{"formula": "alpha-TiPt", "case": "(001)-oriented surface, film 4.8 angstroms in thickness", "xc": "PBE", "density of states within about 0.2 eV of the Fermi level [states/eV per atom]": 0.865}
{"formula": "HfSiO4", "sg": "P21/c", "case": "(001) surface, 10.0 Å film", "xc": "PBEsol", "ionization potential [eV]": 5.88}
{"formula": "TiMoC", "sg": "P3m1", "case": "(11-20) surface, 4.5 Å film", "xc": "PBE", "mean distance to the nearest neighbour [Å]": 2.042, "distance between the film's outermost nuclei [Å]": 2.996, "shortest distance between two atoms [Å]": 2.012}
{"formula": "I-Cu2WS4", "sg": "I-42m", "case": "sheet, 1 layer", "xc": "LDA", "cleavage energy [J/m2]": 0.33}
{"formula": "As3 In5 Sb2", "sg": "I4̄m2", "case": "(100)-oriented surface, film 8.9 angstroms in thickness", "xc": "LDA", "remark": "doubtful: it includes the strain energy of another functional's geometry", "surface energy [J/m2]": 0.56}
{"formula": "Ni2 Sb1 Te2", "sg": "P6₃/mmc", "experiment": "a = 3.909, c = 15.682 Å (diffraction)", "xc": "PBE", "lattice constant a [Å]": 3.938, "lattice constant c [Å]": 16.03, "density [g/cm³]": 7.626, "mean distance to the nearest neighbour [Å]": 2.589, "shortest distance between two atoms [Å]": 2.578}
{"formula": "β-cristobalite SiO₂", "sg": "I4̄2d", "case": "(110)-oriented surface, film 5.3 angstroms in thickness", "experiment": "SiO2 (amorphous): ionisation energy 9.4 eV", "xc": "RPBE+D3", "ionization potential [eV]": 7.07}
{"formula": "half-Heusler LiInSn", "case": "(110)-oriented surface, film 9.4 angstroms in thickness", "xc": "PBE", "computed band gap [eV]": 0.00}
{"formula": "GeBi2Sb2Te7", "sg": "P3m1", "case": "P substituting for Te (site 6 of 7), 4.76% P", "xc": "rev-vdW-DF2", "lattice constant a [Å]": 4.315, "lattice constant c [Å]": 23.56, "mean distance from the doped site to its 6 nearest neighbours [Å]": 2.996, "change in volume per atom [%]": -2.502}
{"formula": "chalcopyrite LiInTe₂", "case": "Ga atom occupying an In lattice site, site fraction 1/8", "xc": "r²SCAN", "lattice constant a [Å]": 6.476, "lattice constant c [Å]": 12.55, "mean distance from the doped site to its 4 nearest neighbours [Å]": 2.640, "change in volume per atom [%]": -1.293}
{"formula": "Cu2 Ga1 Sr1", "sg": "R3̄m", "case": "(112̄0)-oriented surface, film 6.3 angstroms in thickness", "xc": "PBE+D4", "density of states within about 0.2 eV of the Fermi level [states/eV per atom]": 0.627}
{"formula": "chalcopyrite AgAlSe₂", "case": "(110)-oriented surface, film 10.4 angstroms in thickness", "xc": "PBEsol", "electron affinity [eV]": 4.15}
{"formula": "Co1 Fe1 Si4", "sg": "R3̄m", "case": "(112̄0)-oriented surface, film 7.5 angstroms in thickness", "xc": "PBEsol", "remark": "doubtful", "mean distance to the nearest neighbour [Å]": 2.291, "distance between the film's outermost nuclei [Å]": 5.888, "shortest distance between two atoms [Å]": 2.265}
{"formula": "Al2 In1 N4 Y1", "sg": "P3m1", "case": "neutral F in an interstitial position, simulation box of 32 atoms", "xc": "PBE", "largest shift of a host atom [Å]": 0.122}
{"formula": "As1 Cr1 Fe1", "sg": "P4/nmm", "case": "(100)-oriented surface, film 5.4 angstroms in thickness", "xc": "MACE-MPA-0 (machine-learned potential)", "surface energy [J/m2]": 1.40}
{"formula": "Pt4 Se5 Te3", "sg": "P3m1", "case": "Bi atom occupying a Se lattice site (site 3 of 5), 6.67% Bi doping", "xc": "r2SCAN+D3(BJ)", "density of states within about 0.4 eV of the Fermi level [states/eV per atom]": 0.271}
{"formula": "alpha-ScHO₂", "case": "(010)-oriented surface, film 4.9 angstroms in thickness", "xc": "LDA", "remark": "doubtful: it includes the strain energy of another functional's geometry", "surface energy [J/m2]": 1.72}
{"formula": "Cu", "case": "(110)-oriented surface, film 7.5 angstroms in thickness", "xc": "PBE", "density of states within about 0.2 eV of the Fermi level [states/eV per atom]": 0.327}
{"formula": "Ge1 Si1", "sg": "P3m1", "xc": "PBEsol", "lattice constant a [Å]": 3.922, "lattice constant c [Å]": 9.587}
{"formula": "Hf1 N3 Ti1 Zr1", "sg": "Imm2", "case": "(010)-oriented surface, film 6.7 angstroms in thickness", "xc": "PBEsol", "surface energy [J/m2]": 1.56}
{"formula": "3R-CaSi₂", "case": "(112̄0)-oriented surface, film 5.7 angstroms in thickness", "xc": "PBEsol", "work function [eV]": 2.78}
{"formula": "nitratine (NaNO₃)", "sg": "R3̄c", "xc": "HSE06@PBE", "computed widest gap near the Fermi level [eV]": 5.215, "computed gap between filled and empty levels [eV]": 5.215}
{"formula": "Al1 B2 N3", "case": "atomically thin sheet", "xc": "revPBE+D3(BJ)", "electron affinity [eV]": 1.51}
{"formula": "In1 La2 O6 Sc1", "sg": "P2₁/c", "case": "(010)-oriented surface, film 8.6 angstroms in thickness", "xc": "PBE", "surface energy [J/m2]": 1.05}